rhombohedral Cd2NF [R-3m, no. 166] by AM05 -> wavenumber of the lowest-lying optical phonon at the Brillouin zone centre (negative if imaginary) 104.5 1/cm
zirconium titanium silicide ZrTiSi2, thin film exposing the (100) face, thickness ≈ 10 Å, indices referred to the ordered cell, Hf substituted for the outermost Zr by DFT (PBE) -> work function φ 3.76 eV
rhombohedral Al2CS [R3m, no. 160] by DFT (PBEsol) -> lattice parameter a 3.437 Å, cell parameter along the c axis 18.04 Å
hexagonal Cr2SbTe [P-6m2, no. 187], (11-20) surface, thickness t = 8.0 Å by r2SCAN meta-GGA -> density of states within about 0.2 eV of the Fermi energy 0.368 states/eV per atom, DOS spin polarization near EF 91.60 %, maximum atom-resolved spin moment 3.749 μB
wurtzite ZnO [P63mc], (10-10) surface, 11.4 Å film by PBE0@PBE -> ionization potential (IP) 7.77 eV; vs lab value: ionisation energy = 7.82 eV ((10-10) face)
Nb2GaC MAX phase, neutral V_C defect, 32-atom supercell, referenced to the pure elements by r2SCAN meta-GGA (remark: doubtful) -> ΔEf 2.71 eV
monoclinic GeSi2N4 [P21/m, no. 11], (010) surface, thickness t = 6.0 Å by DFT-LDA -> ionization potential (IP) 6.30 eV
SnGe2Si21 [Cmm2] by GFN1-xTB (tight binding) -> bulk modulus B 77 GPa
K2NiF4-type Sr2CrO4 by DFT (PBEsol) -> density of states within about 0.2 eV of the Fermi energy 0.393 states/eV per atom, DOS spin polarization near EF 95.25 %, maximum atom-resolved spin moment 1.774 μB
fcc Cu, Ag_Cu defect, site fraction 1/27 by DFT (PBE) -> density of states within about 0.4 eV of the Fermi energy 0.285 states/eV per atom
NaCl-type ScS by DFT (PBEsol) -> density of states within about 0.4 eV of the Fermi energy 0.513 states/eV per atom
magnesium chloride MgCl2, nanosheet by DFT (PBEsol) -> ionization potential (IP) 8.21 eV
triclinic HfSn3Ge2Si2O16 [P1, no. 1] by DFT (PBE) (remark: doubtful) -> directional harmonic mean hole mass ⟨1/mh*⟩⁻¹ 5.657 m_0
monoclinic ZrTiSe3Te [Pm, no. 6] by PBE+D3(BJ) -> mean interlayer d-spacing 6.141 Å
Heusler FeCo2Ge [Fm-3m, no. 225] by SevenNet-0 (machine-learned potential) -> average volume per atom 11.8 A^3/atom
monoclinic indium gallium selenide InGa3Se4 [Cm, no. 8], nanosheet, 2-layer by r²SCAN+D3(BJ) -> calculated energy band gap 1.77 eV
monoclinic Bi2Sb2Se3Te3 [Cm, no. 8], neutral Te_Bi defect (next to 3 Se and 3 Te), 30-atom supercell, referenced to the pure elements by PET-MAD-S 1.6+D3(BJ) (machine-learned potential) -> ΔEf 1.29 eV
orthorhombic Ni-Cu-Al compound NiCuAl [Imm2, no. 44], (010) surface, thickness t = 6.6 Å by r2SCAN meta-GGA (remark: doubtful: it includes the strain energy of another functional's geometry) -> γ_surf 2.07 J/m²
monoclinic titanium chromium nitride Ti3Cr2N5 [C2/m, no. 12] by DFT (PBE) -> average volume per atom 9.4 A^3/atom
monoclinic Pt-Pd compound Pt3Pd2 [C2/m, no. 12], Li_Pd defect, site fraction 1/12 by r²SCAN+rVV10 -> density of states within about 0.4 eV of the Fermi energy 1.318 states/eV per atom
monoclinic Hf3S4Se2 [C2/m, no. 12] by PBE+D3(BJ) -> ΔHf -1.57 eV atom⁻¹
alpha-SnO, neutral V_Sn defect, O-rich chemical potentials, 32 atoms per supercell, biaxial ε∥ = -0.75% in (001) by r2SCAN meta-GGA (remark: doubtful: it includes the strain energy of another functional's geometry) -> ΔEf -1.03 eV
monoclinic Sn2GeSi3N8 [Pm, no. 6] by r²SCAN+rVV10 -> calculated max. energy gap near EF 2.222 eV, calculated energy gap between occupied and unoccupied states 2.222 eV
orthorhombic BaScO2I [Cmcm, no. 63], (100) surface, thickness t = 12.1 Å by revPBE -> ionization potential (IP) 5.64 eV
4H-ZnS [P63mc], (10-10) surface, 13.3 Å film by HSEsol -> electron affinity χ 3.66 eV; vs lab value: ZnS (phase not stated): electron affinity = 3.9 eV (300 K)
CsGaS2-mC16 [C2/c], (001) surface, 13.8 Å film by PBE+D3(BJ) -> ionization potential (IP) 5.21 eV
trigonal tantalum tin sulfide TaSnS4 [P-3m1, no. 164], neutral Sn_S defect (next to 3 Ta), 24-atom supercell by DFT-LDA -> density of states within about 0.4 eV of the Fermi energy 0.344 states/eV per atom
tetragonal strontium lead ruthenium oxide SrPbRu2O6 [I-42m, no. 121] by SevenNet-0 (machine-learned potential) -> ω_max(Γ) of the simulation cell 519.4 1/cm
ZrSi2-type HfGe2, (001) surface, thickness t = 9.4 Å by DFT (PBEsol) -> work function φ 4.29 eV
orthorhombic tantalum niobium nitride Ta2NbN3 [Pmc21, no. 26], neutral B_i defect, 24-atom supercell, referenced to the pure elements by rSCAN (remark: doubtful: it includes the strain energy of another functional's geometry) -> ΔEf 4.46 eV
tetragonal lanthanum manganese ruthenium silicide LaMnRuSi2 [I-4m2, no. 119], (100) surface, thickness t = 6.1 Å by DFT (PBEsol) -> γ_surf 2.00 J/m²
trigonal Ga2NAs [P3m1, no. 156], neutral V_N defect, 36-atom supercell, referenced to the pure elements by DFT (PBEsol) (remark: doubtful: a label or description may not fit the structure that was computed) -> ΔEf 0.19 eV